DFT results

hafnium monosilicide (#65) by LDA => density of states within about 0.2 eV of the Fermi level 0.374 states/eV per atom
Ga4Sb3P (#215), (001) plane strained biaxially by +1% by PBEsol => density 5.303 g/cm³, mean distance to the nearest neighbour 2.509 Å, shortest distance from P to its first shell of neighbours 2.435 Å, longest distance from P to its first shell of neighbours 2.435 Å, strain normal to the (001) plane -0.906 %
CoSe (P63/mmc) by PBE (remark: doubtful) => mean Fermi velocity 3.221 10⁵ m/s
indium mononitride (#187) by PET-OMat-S (machine-learned potential) => volume 13.6 Å³/atom; vs expt.: InN (P63mc): volume = 15.39 Å³/atom (diffraction)
zinc-blende gallium(III) antimonide (#216) by LDA (remark: doubtful: so small a gap may close between the k-points) => theoretical band gap 0.08 eV; vs expt.: band gap = 0.8 eV (80 K, optical absorption edge)
β-trisilicon tetranitride, (0001) plane strained biaxially by -1.5% by GFN1-xTB (tight binding) => energy relative to the unstrained cell 6.604 meV/atom, mean in-plane stress, positive in tension -6.306 GPa
Fe2LaBaO6 (#225), spin-restricted by optB88-vdW => density of states within about 0.2 eV of the Fermi level 1.526 states/eV per atom
In2SeS (Pm), -2.4% biaxial strain in the (001) plane by PBE+D3(BJ) => mean electron effective mass 0.13 m_e
Cd5S2SeTe2 (#119) by Stillinger-Weber (force field) => lowest optical phonon at the zone centre (negative if imaginary) 50.23 cm⁻¹
W2Ti2STe7 (Cm) by rev-vdW-DF2 => formation energy -0.36 eV/atom
MgSnO2 (P4/nmm) by rev-vdW-DF2 => volume 14.9 Å³/atom
cubic Ti2MgO4, (001) plane strained biaxially by -2.4% by PBE => volume 10.9 Å³/atom
In2TeP (#74) by r²SCAN+D3(BJ) => volume 26.8 Å³/atom
VNbO4 (Cmmm), spins alternating (001) planes by r2SCAN => largest spin moment on one atom 1.290 μB
Ta4ZrC5 (#166), (0001) plane strained biaxially by +1.5% by PBEsol => lattice constant a 3.215 Å, lattice constant c 38.41 Å, density 12.68 g/cm³, mean distance to the nearest neighbour 2.244 Å, shortest distance from C to its first shell of neighbours 2.232 Å, longest distance from C to its first shell of neighbours 2.315 Å
fluorite-type cobalt disilicide, ε_[111] = +1%, uniaxial by LDA => density of states within about 0.2 eV of the Fermi level 0.334 states/eV per atom, mean Fermi velocity 7.646 10⁵ m/s, energy relative to the unstrained cell 1.059 meV/atom, uniaxial stress, positive in tension 2.622 GPa
CuAu-type GaInAs2 by r2SCAN => volume 25.5 Å³/atom
AsSbSe3 (#160) by PET-OMAD-S+D3(BJ) (machine-learned potential) => shear modulus (Hill average) 28.84 GPa, Young's modulus (Hill average) 73.23 GPa, elastic constant C11 106.9 GPa, elastic constant C12 31.49 GPa, elastic constant C13 36.74 GPa, elastic constant C33 64.33 GPa
Pt3PdGe2Si2 (#6) by SevenNet-l3i5 (machine-learned potential) (remark: without LO-TO splitting) => highest zone-center phonon frequency 360 cm-1
GaYScN3 (#156), lattice parameters set to ScInGaN3 values by GW (G₀W₀@PBE) => theoretical smallest direct gap 2.528 eV
MoW2Si6 (#12), (001) plane strained biaxially by +0.5% by PBEsol => volume 13.5 Å³/atom
SnSi3Ge4 (#38), ε_[010] = +2.4%, uniaxial by HSE06 => theoretical smallest direct gap 0.518 eV
nickel monosilicide (#194), initial structure: wurtzite by PBE (remark: doubtful: it includes the strain energy of another functional's geometry) => energy relative to the P213 structure 376.0 meV/atom
CdCo3O4 (P3m1) by PET-OMat-S (machine-learned potential) => volume 13.4 Å³/atom
InB2N3 (#194) by rev-vdW-DF2 => density of states within about 0.4 eV of the Fermi level 0.112 states/eV per atom
InScAl6N8 (#166), (0001) plane strained biaxially by +1% by PET-OMAD-S+D3(BJ) (machine-learned potential) => volume 9.1 Å³/atom
Pd4Se (P-421c) by PBE => volume 16.2 Å³/atom
In8IrLa2 (#123) by PET-OMat-S (machine-learned potential) => formation energy -0.45 eV/atom
H2TaNbSe6 (#146) by LDA (remark: doubtful: it includes the strain energy of another functional's geometry) => formation energy -0.38 eV/atom
SnZnO2 (#99) by PBE+D3(BJ)+U (remark: doubtful) => mean electron effective mass 0.54 m_e
magnesium metastannate (#12) by HSE06@PBE => theoretical smallest direct gap 3.427 eV
SnSiO4 (#65) by LDA => volume 9.7 Å³/atom